First-principles data

formula  symmetry  case  theory  result  observed
MgWPd6  P4/mmm, tetragonal  -  r²SCAN  lattice parameter along the a axis 3.908 angstrom; cell parameter along the c axis 7.853 angstrom; D_calc 11.72 g/cm³; average nearest-neighbor distance 2.725 angstrom  -
CS2  R-3c, rhombohedral  at 8 GPa  r2SCAN+D3(BJ)  lattice parameter along the a axis 10.60 angstrom; cell parameter along the c axis 13.22 angstrom; D_calc 2.357 g/cm³; average nearest-neighbor distance 1.543 angstrom; shortest S nearest-neighbour distance 1.540 angstrom; longest S bond length in the first coordination shell 1.544 angstrom  CS2 (phase not stated) at ambient pressure: density = 1.5539 g/cm³ (157.5 K)
In4PAsSb2  Pmm2  -  r²SCAN  lattice parameter along the a axis 4.448 angstrom; lattice parameter b 4.448 angstrom; cell parameter along the c axis 12.52 angstrom; D_calc 5.422 g/cm³; average nearest-neighbor distance 2.698 angstrom  -
WMo2  Fmmm, orthorhombic  -  r²SCAN  lattice parameter along the a axis 4.456 angstrom; lattice parameter b 4.467 angstrom; cell parameter along the c axis 9.480 angstrom; D_calc 13.22 g/cm³; average nearest-neighbor distance 2.731 angstrom; average nearest-neighbor distance around Mo (CN = 14) 2.915 angstrom  -
Al3B2P5  R3m, rhombohedral  -  r²SCAN  lattice parameter along the a axis 3.607 angstrom; cell parameter along the c axis 45.28 angstrom; D_calc 2.514 g/cm³; average nearest-neighbor distance 2.138 angstrom  -
Hf3ZrN  Pm-3m, cubic  -  r²SCAN  lattice parameter along the a axis 4.511 angstrom; D_calc 11.59 g/cm³; average nearest-neighbor distance 2.442 angstrom  -
NaLi2MoF6  R-3, rhombohedral  +3% uniaxial strain along [0001]  HSE  lattice parameter along the a axis 5.272 angstrom; cell parameter along the c axis 15.36 angstrom; D_calc 3.326 g/cm³; average nearest-neighbor distance 1.934 angstrom; shortest F nearest-neighbour distance 1.872 angstrom; mean ε_trans -0.872 %  -
CsRbS  P42/mmc, tetragonal  -  HSE  lattice parameter along the a axis 5.655 angstrom; cell parameter along the c axis 7.999 angstrom; D_calc 3.252 g/cm³; average nearest-neighbor distance 3.463 angstrom  -
K2ScSbTe3S  Pm, monoclinic  -2.4% uniaxial strain along [001]  r²SCAN  lattice parameter along the a axis 7.652 angstrom; lattice parameter b 4.246 angstrom; cell parameter along the c axis 8.125 angstrom; D_calc 4.323 g/cm³; average nearest-neighbor distance 2.934 angstrom; shortest Sb nearest-neighbour distance 2.893 angstrom  -
Mg4IrRhSn2  P-6m2, hexagonal  -  r²SCAN  lattice parameter along the a axis 4.530 angstrom; cell parameter along the c axis 8.637 angstrom; D_calc 6.812 g/cm³; average nearest-neighbor distance 2.716 angstrom  -
AgAlSiTe4  I-4, tetragonal  -  r²SCAN  lattice parameter along the a axis 6.165 angstrom; cell parameter along the c axis 11.47 angstrom; D_calc 5.129 g/cm³; average nearest-neighbor distance 2.591 angstrom; average nearest-neighbor distance around Te (CN = 3) 2.663 angstrom  -
Sc2Ag3  I4/mmm, tetragonal  at 10 GPa  r²SCAN  lattice parameter along the a axis 3.396 angstrom; cell parameter along the c axis 15.21 angstrom; D_calc 7.827 g/cm³; average nearest-neighbor distance 2.827 angstrom; shortest Sc nearest-neighbour distance 2.815 angstrom; longest Sc bond length in the first coordination shell 3.396 angstrom  -
LaYO3  P3m1, trigonal  -  r²SCAN  lattice parameter along the a axis 3.801 angstrom; cell parameter along the c axis 5.990 angstrom; D_calc 6.112 g/cm³; average nearest-neighbor distance 2.329 angstrom; shortest O nearest-neighbour distance 2.229 angstrom; longest O bond length in the first coordination shell 3.119 angstrom  -
orthorhombic ZnGeN2  Pna21, orthorhombic  +1% uniaxial strain along [100]  r²SCAN  lattice parameter along the a axis 5.501 angstrom; lattice parameter b 6.403 angstrom; cell parameter along the c axis 5.180 angstrom; D_calc 6.044 g/cm³; average nearest-neighbor distance 1.901 angstrom; shortest Zn nearest-neighbour distance 2.027 angstrom  ZnGeN2 (Pna21): a = 5.467, b = 6.446, c = 5.191 Å (powder XRD, on the paper's own axes)
Nb5W  Cmmm, orthorhombic  -  r²SCAN  lattice parameter along the a axis 4.652 angstrom; lattice parameter b 13.90 angstrom; cell parameter along the c axis 3.266 angstrom; D_calc 10.20 g/cm³; average nearest-neighbor distance 2.809 angstrom; average nearest-neighbor distance around Nb (CN = 8) 2.843 angstrom  -
Bi2O2S  P-3m1  +1% biaxial strain in the (0001) plane  HSE  lattice parameter along the a axis 3.993 angstrom; cell parameter along the c axis 6.701 angstrom; D_calc 8.651 g/cm³; average nearest-neighbor distance 2.428 angstrom; shortest Bi nearest-neighbour distance 2.293 angstrom; longest Bi bond length in the first coordination shell 2.401 angstrom  -